DFT results

At the r2SCAN level, a (10-10) slab of ScPdP [P-62m] (22.6 Å film) shows a work function of 2.89 eV.
According to optPBE-vdW, a (10-10) slab of Y6RuGa2 [P-62m] (20.0 Å film) has a work function of 3.18 eV.
According to HSE06, a (1 0 0) slab of RuCu5 [C2/m] (11.5 Å film) has a work function of 4.66 eV.
According to HSE06, the (110) surface of TaMo2Si6 [C2/m] (8.5 Å film) has a work function of 4.66 eV.
At the PBEsol level, a (10-10) slab of Pt3GeBi5 [P31m] (22.7 Å film) shows a work function of 4.23 eV.
According to LDA, a (1 0 0) slab of FePt2Ni [I-4m2] (3.7 Å film) has a work function of 5.43 eV.
According to HSE06, the (110) surface of HfZrAuAg [P4mm] (9.8 Å film) has a work function of 4.30 eV.
According to r2SCAN, a (0 0 1) slab of vanadium [Pm-3n] (4.1 Å film) has a work function of 4.35 eV. Experiment gives V (Im-3m) a work function of 4.3 eV.
At the HSE06 level, a (1 0 0) slab of CaPtAuAl2 [P4/nmm] (4.3 Å film) shows a work function of 3.24 eV.
At the WC level, the (010) surface of SrAgZn2In [Imm2] (8.7 Å film) shows a work function of 3.46 eV.
At the r2SCAN level, the (10-11) surface of RhPd [P-3m1] (9.1 Å film) shows a work function of 4.84 eV.
According to HSE12s, the (110) surface of HfZr2Ag [P4/mmm] (8.9 Å film) has a work function of 3.88 eV.